According to SevenNet-l3i5 (machine-learned potential), Ba<sub>3</sub>HfNb<sub>2</sub>O<sub>9</sub> [P4/mmm] has an isotropic shear modulus μ (Hill approximation) of 80.24 GPa, a VRH Young's modulus of 206.6 GPa, a VRH Poisson's ratio of 0.288, a v<sub>L</sub> (polycrystal) of 6.197 km s⁻¹, a transverse sound velocity v<sub>t</sub> of the polycrystalline aggregate of 3.384 km s⁻¹ and a Θ<sub>D</sub> (elastic) of 460.3 K.
Measurements on FeNi (P4/mmm) find a volume of 11.49 Å³/atom (diffraction). At the PBEsol level, FeNi [Pm-3m] shows a volume per atom of 11.2 Å3/atom.
At the r2SCAN level, BaPtBi [P-6m2] (at 2 GPa) shows an electronic DOS in a window of about ±0.2 eV centered on the Fermi energy of 0.621 states/eV per atom and an avg. Fermi velocity v<sub>F</sub> of 4.528 10⁵ m/s.
According to LDA, ordered Hf<sub>0.25</sub>Ti<sub>0.75</sub>Si [Pmn2<sub>1</sub>] (-1% biaxial strain in the (001) plane) has a length of lattice vector a of 3.590 Å, a lattice constant b of 12.86 Å, a cell length c of 5.021 Å, a crystallographic density D<sub>x</sub> of 6.223 g/cm³, an average nearest-neighbour interatomic distance of 2.458 Å and a shortest Si–neighbor distance in the first coordination shell of 2.373 Å.
At the PBEsol level, K2SbNbO6 [P4/mmm] (at 20 GPa) shows a volume change of -8.674 %.
At the revTPSS level, ordered Ge<sub>0.75</sub>Si<sub>0.25</sub>O<sub>2</sub> [P2/m] (+1% biaxial strain in the (100) plane) shows an electron effective mass m* of 0.25 m₀.
According to PBE, zinc-blende BeTe has a total energy per atom referenced to the wurtzite (B4) structure of -1.74 meV atom⁻¹.
As measured, FeO (Fm-3m) has a = 4.307 Å (wüstite, actual composition about Fe0.95O) and a density of 5.7 g/cm³ (wüstite, NaCl type, iron-deficient Fe1-xO). According to PBEsol, FeO [Fm-3m] (started as rocksalt) has a length of lattice vector a of 4.249 Å, a crystallographic density D<sub>x</sub> of 6.221 g/cm³, an average nearest-neighbour interatomic distance of 2.124 Å and a minimum distance from Fe to any other atom of 2.124 Å.